| Formula | Space group | Case | measured | Theory | Remark | Result |
|---|---|---|---|---|---|---|
| Li2GeMoO6 | R-3 | - | - | DFT-PBEsol | - | calculated minimum direct band gap 2.572 eV |
| SiO2 | P6322 | at 4 GPa | SiO2 (P42/mnm) at ambient pressure: optical gap = 8.75 eV (single crystal, 290 K, optical absorption threshold) | HSE06@PBE | - | calculated minimum direct band gap 7.492 eV |
| Hf3S4Se2 | P-3m1 | +2% biaxial strain in the (0001) plane, other dimensions held | - | DFT (LDA) | - | strain energy Es 6.918 meV per atom; mean in-plane stress (negative in compression) 2.853 GPa |
| MgNiGe | Pnma | - | - | DFT-PBE | - | maximum local spin moment 0.000 μB |
| Ti2CN | R-3m | - | - | LAK | - | density of electronic states g(E) within roughly 0.4 eV on either side of the Fermi level 0.302 states/eV per atom |
| PtNiSi2 | Pmn21 | -0.75% uniaxial strain along [010] | - | DFT-PBEsol | - | longest Ni bond length in the first coordination shell 2.798 Å; mean transverse strain ε_trans 0.245 % |
| Fe2Co3Ni3 | P4mm | +3% biaxial strain in the (001) plane, other dimensions held | - | DFT-PBEsol | - | average nearest-neighbor distance 2.489 Å; distance from nickel to the closest atom in its first coordination shell 2.496 Å; longest Ni bond length in the first coordination shell 2.540 Å |
| cubic ZnTe | - | +3% uniaxial strain along [110], other dimensions held | unstrained ZnTe (zincblende, F-43m): static permittivity = 10.4 | DFT-PBE | doubtful | static dielectric constant 12.8 |